Compound	Symmetry	Case	expt.	Theory	Remark	Result
Mg2Cd2Zn3S7	P1	neutral Zn-on-Cd antisite (site 2 of 2), 28-atom cell	-	DFT-HSE06	-	calculated max. energy gap near EF 3.157 eV; calculated ε(lowest unoccupied) − ε(highest occupied) 3.157 eV
Al6C3N2	#166	zinc at the aluminum position (next to 1 C and 3 N), 1/24 substitution	-	optPBE-vdW	-	calculated max. energy gap near EF 0.365 eV; calculated ε(lowest unoccupied) − ε(highest occupied) 0.000 eV
thortveitite (Sc2Si2O7)	#12	copper at the silicon position, x_Cu = 25%	-	DFT-PBEsol	doubtful: the moment doesn't fit the electron count, so bands are partly filled on this k-mesh	calculated max. energy gap near EF 3.197 eV; calculated ε(lowest unoccupied) − ε(highest occupied) 0.000 eV
NiMnBi2O6	#14	neutral interstitial fluorine, 40-atom supercell	-	HISS	-	calculated max. energy gap near EF 1.635 eV; calculated ε(lowest unoccupied) − ε(highest occupied) 0.628 eV; net magnetic moment of the simulation cell (spin only) 19 Bohr magnetons; largest on-site spin moment 2.884 Bohr magnetons
wolframite-type WZnO4	-	germanium at the zinc position, 1/4 substitution	-	DFT-HSE06	doubtful	calculated max. energy gap near EF 2.138 eV
TiS2	#87	neutral sulfur vacancy (site 1 of 2), 36-atom supercell	TiS2 (P-3m1): band gap = 0.3 eV (give or take 0.1, an indirect gap, at an unstated temperature, by angle-resolved photoemission, on a nearly stoichiometric sample)	DFT-HSE06	doubtful: the moment doesn't fit the electron count, so bands are partly filled on this k-mesh	calculated max. energy gap near EF 0.412 eV; calculated ε(lowest unoccupied) − ε(highest occupied) 0.000 eV; net magnetic moment of the simulation cell (spin only) 1 Bohr magnetons; largest on-site spin moment 0.526 Bohr magnetons
chalcopyrite ZnGeP2	-	titanium at the germanium position, 1/8 substitution	undoped ZnGeP2 (chalcopyrite, I-42d): band gap = 2.1 eV	DFT-r2SCAN	-	calculated max. energy gap near EF 0.994 eV; calculated ε(lowest unoccupied) − ε(highest occupied) 0.994 eV
ordered PbSe0.5Te0.5	#160	-	PbSe0.5Te0.5 (alloy, Fm-3m): band gap = 0.3 eV (300 K, optical gap)	revM11	-	calculated max. energy gap near EF 5.229 eV; calculated ε(lowest unoccupied) − ε(highest occupied) 5.229 eV
LiNbO3-type ZnGeO3	#161	phosphorus at the oxygen position, 1/24 substitution	-	r2SCAN+D3(BJ)-ATM	-	calculated max. energy gap near EF 1.153 eV; calculated ε(lowest unoccupied) − ε(highest occupied) 1.153 eV
tetradymite-type Bi2Te2Se	R-3m	-	band gap = 0.3 eV (n-type)	optB88-vdW	-	calculated max. energy gap near EF 0.295 eV; calculated ε(lowest unoccupied) − ε(highest occupied) 0.295 eV
TlKTeSe4	#8	neutral tellurium vacancy, 28-atom supercell	-	revTPSS	-	calculated max. energy gap near EF 0.734 eV; calculated ε(lowest unoccupied) − ε(highest occupied) 0.000 eV
ordered ZnS0.5Se0.5	#1	neutral antisite zinc on the selenium sublattice (site 2 of 3), 36-atom supercell	-	DFT-HSE06	-	calculated max. energy gap near EF 1.140 eV; calculated ε(lowest unoccupied) − ε(highest occupied) 0.000 eV; largest on-site spin moment 0.247 Bohr magnetons
MnScF5	#15	neutral fluorine vacancy (site 1 of 3), 28-atom supercell	-	DFT-HSE06	-	calculated max. energy gap near EF 2.246 eV; calculated ε(lowest unoccupied) − ε(highest occupied) 2.246 eV; net magnetic moment of the simulation cell (spin only) 19 Bohr magnetons; largest on-site spin moment 4.379 Bohr magnetons
Cu2In2S3Te	C2	Ag substituting for Cu, 1 in 8	-	PBE0-1/3	-	calculated max. energy gap near EF 2.544 eV; calculated ε(lowest unoccupied) − ε(highest occupied) 2.544 eV
Al8PAs5Sb2	#6	neutral native aluminum interstitial, 48-atom supercell	-	DFT-HSE06	-	calculated max. energy gap near EF 0.965 eV; calculated ε(lowest unoccupied) − ε(highest occupied) 0.000 eV
NaHF2	#166	magnesium at the sodium position, 1/8 substitution	-	DFT-PBEsol	-	calculated max. energy gap near EF 6.547 eV; calculated ε(lowest unoccupied) − ε(highest occupied) 0.000 eV
AuI	#70	-	-	MS0	-	calculated max. energy gap near EF 1.913 eV; calculated ε(lowest unoccupied) − ε(highest occupied) 1.913 eV
TiBi2CaO6	#146	-	-	M06-2X	-	calculated max. energy gap near EF 7.132 eV; calculated ε(lowest unoccupied) − ε(highest occupied) 7.132 eV
PbCsCl2Br	#65	thallium at the lead position, 1/6 substitution	undoped PbCsCl2Br (alloy, Pnma): band gap = 2.88 eV	BEEF-vdW	-	calculated max. energy gap near EF 2.104 eV; calculated ε(lowest unoccupied) − ε(highest occupied) 0.000 eV
CdIn2Se4	Fmm2	-	CdIn2Se4 (phase not stated): band gap = 1.55 eV (298 K)	DFT-HSE06	-	calculated max. energy gap near EF 1.738 eV; calculated ε(lowest unoccupied) − ε(highest occupied) 1.738 eV
ZrTl2Br6	#148	hafnium at the zirconium position, 1/4 substitution	-	GW (G₀W₀@r2SCAN)	-	calculated max. energy gap near EF 4.318 eV; calculated ε(lowest unoccupied) − ε(highest occupied) 4.318 eV
ordered Mg0.375Zn0.625O	#6	neutral oxygen vacancy (site 3 of 8), 32-atom supercell	-	HSE06@PBE	-	calculated max. energy gap near EF 1.953 eV; calculated ε(lowest unoccupied) − ε(highest occupied) 1.953 eV
alpha-MoMnO4	-	aluminum at the manganese position (site 2 of 2), x_Al = 25%	-	PBEsol+U	not the ground state	calculated max. energy gap near EF 1.222 eV; calculated ε(lowest unoccupied) − ε(highest occupied) 0.668 eV
PtSn3S7Se	#8	-	-	DFT-r2SCAN	-	calculated max. energy gap near EF 1.068 eV; calculated ε(lowest unoccupied) − ε(highest occupied) 1.068 eV